Simulation summary

(101) Ti5NiGa4 surface (P4/mmm, no. 123), 11.0 Å slab by r²SCAN → ⟨d_NN⟩ 2.662 Å, film thickness (nucleus to nucleus) 10.38 Å, shortest interatomic distance d_min 2.495 Å
indium titanate (Cmcm, no. 63), neutral Ti_i defect, 32-atom supercell, referenced to the pure elements by r2SCAN+D3(BJ)-ATM → formation energy -0.36 eV
LiBaAlF6 (P312, no. 149) by vdW-DF-C09 (remark: doubtful) → m_h* (harmonic average over directions) 3.412 m0
Hf2PdCu2 (P4/mbm), (100) surface, 10.2 Å film by HSE06 → mean density of states in a window of roughly ±0.2 eV centred on E_F 0.554 states/eV per atom
(0001) Rh3Ga2Al2 surface (R-3m, no. 166), 13.5 Å slab by GGA-PBEsol → mean density of states in a window of roughly ±0.2 eV centred on E_F 0.500 states/eV per atom
(001) ZrVGe surface (I4/mmm, no. 139), 14.4 Å slab by GGA-PBEsol → work function Φ 3.08 eV
Fe2Co4CGe2, (101) thin film, ≈12-Å-thick layer, film plane {111} in the underlying cubic frame, outermost Co exchanged for Rh by GGA-PBEsol → mean density of states in a window of roughly ±0.2 eV centred on E_F 0.852 states/eV per atom, spin polarisation near the Fermi level -10.64 %, highest spin moment of any atom 2.213 Bohr magnetons
Pt5GaBi (P4/mmm, no. 123), As_Bi defect, 1 in every 4 substituted by HSE06 → mean density of states in a window of roughly ±0.4 eV centred on E_F 0.190 states/eV per atom
Ca6LaTe8 (I4/mmm, no. 139), neutral Te_i defect, simulation box of 30 atoms by GGA-PBEsol (remark: doubtful: a missing or small moment may come from starting with too little spin, or none) → mean density of states in a window of roughly ±0.4 eV centred on E_F 0.204 states/eV per atom
Cu2MoSe4, W_Mo defect in a sheet, 1 in every 4 substituted by r²SCAN → a-axis length 5.549 Å, vertical height h between the lowest and highest atoms 2.812 Å, ⟨d⟩ from the doped site to its 4 NNs 2.364 Å, per-atom area change ΔA/A_0 0.170 %
(100) La3Al2Sn2 surface (Immm, no. 71), 4.4 Å slab by r²SCAN → work function Φ 3.34 eV
Sr2Zn3O5, (010) thin film, ≈8-Å-thick layer with the outermost Zn substituted by Hg, indices in the ordered crystal's lattice basis by vdW-DF-cx → ionization potential (IP) 4.18 eV
Li2HfTeO6 (R3) by B1WC → calculated widest band gap in the vicinity of the Fermi level 4.936 eV, calculated energy separation between the highest filled and lowest empty states 4.936 eV; vs lab value: band gap = 3.98 eV (powder)
ScNi2AsO6 (R3, no. 146), Ti_Sc defect, 1 in every 4 substituted by HSE06 → calculated widest band gap in the vicinity of the Fermi level 2.169 eV, calculated energy separation between the highest filled and lowest empty states 2.083 eV, total magnetic moment per cell 1 Bohr magnetons, highest spin moment of any atom 1.691 Bohr magnetons
Pt2Se3Te (P1, no. 1), neutral Va_Pt defect (next to 3 Se and 3 Te), simulation box of 36 atoms by rVV10 → mean density of states in a window of roughly ±0.4 eV centred on E_F 0.372 states/eV per atom
(110) CrGeO4 surface (I41md, no. 109), 8.8 Å slab by r²SCAN → work function Φ 7.07 eV